DFT results

crystal  space group  system  lab value  theory  remark  V/N [Å3/atom]
Al₂Cd₃O₆  I4/mmm, no. 139  at 6 GPa  -  BLYP  -  11.7
Nb3P2  P4/mbm  -  -  DFT (r2SCAN)  -  15.5
TlY₂CsSe₄  P-6m2, no. 187  -  -  PET-MAD-S 1.6 (machine-learned potential)  -  30.9
HgCuNaGeSSe₃  P1, no. 1  -  -  DFT (r2SCAN)  -  24.8
ordered GeS₀.₅Te₀.₅  Cm, no. 8  -1% biaxial strain in the (001) plane  -  hybrid DFT (HSE06)  -  24.2
Sc₆As₂PS₃  C2/m, no. 12  -  -  r2SCAN-L  -  18.8
Ag₂CaTe₂  P-3m1, no. 164  -  -  vdW-DF3-opt2  -  27.1
cubic antiperovskite Ca3GeO  Pm-3m  -  volume 21.14 Å³/atom (diffraction)  BEEF-vdW  -  21.6
NaMgAuF6  P312  -  -  DFT (PBEsol)  -  13.7
ZrTaCN  Pmm2, no. 25  -  -  r2SCAN-L  -  11.7
IrSrGe₂  R-3m, no. 166  +0.75% biaxial strain in the (0001) plane  -  DFT (PBEsol)  -  20.8
Hf3TaO  Pm-3m  -  -  MACE-MPA-0 (machine-learned potential)  -  17.1
Bi₃Ga₄As  R3m, no. 160  -  -  DFT (PBEsol)  -  29.4
Ag₃CuBr₄Cl₄  C2/m, no. 12  -  -  HSE06+D3(BJ)  doubtful  24.9
MnCoRuSn  Pmmm  -  -  DFT (PBEsol)  -  13.9
NaCl-type InAs  -  -  InAs (F-43m): volume 27.79 Å³/atom (diffraction)  PET-MAD-S 1.6 (machine-learned potential)  -  23.0
Cu  Fm-3m  -  volume 11.58 Å³/atom (diffraction)  r2SCAN+D3(BJ)-ATM  -  11.3
Hf2Ti2SSe7  P3m1  -  -  HSE06+D3(BJ)  -  21.7
ordered CaCdSi₀.₇₅Ge₀.₂₅  I4mm, no. 107  -  -  hybrid DFT (HSE06)  -  23.6
ZrAuIn  F-43m  -2.25% biaxial strain in the (111) plane  -  DFT-LDA  -  20.9
MoNbZr  I4mm, no. 107  -  -  DFT (r2SCAN)  -  18.6
ZnNiPtTi  I-4m2, no. 119  -  -  SevenNet-0 (machine-learned potential)  doubtful: it relaxed to a cell whose proportions differ from the given one's by over 8%  14.0
Mg₂GeO₄  P-3m1, no. 164  -  Mg2GeO4 (Fd-3m): volume 10.01 Å³/atom (diffraction)  r2SCAN-L  -  10.9
Cu₂GeS₃  Imm2, no. 44  -2.25% uniaxial strain along [010]  -  MACE-MPA-0 (machine-learned potential)  -  18.5
Pb₂KCsO₃  C2, no. 5  -  -  DFT-LDA  -  22.6
C54 TiGe₂  -  -  volume 15.97 Å³/atom (diffraction)  DFT-LDA  -  15.1
Cu₅Ag  P4/mmm, no. 123  -0.75% uniaxial strain along [110]  -  DFT (PBEsol)  -  12.3
MgCdZn4Se4STe  P1  -  -  DFT (r2SCAN)  -  24.7
Al₇Ag  P4/mmm, no. 123  -  -  DFT (PBEsol)  -  16.3
Al₄V₂Sc  I4/mmm, no. 139  -  -  SevenNet-0 (machine-learned potential)  -  16.3
BiAuCu₂Se₄  I-42m, no. 121  -  -  DFT (PBEsol)  -  24.1
Pt5Cu  Cmmm  -  -  EAM (force field)  -  14.3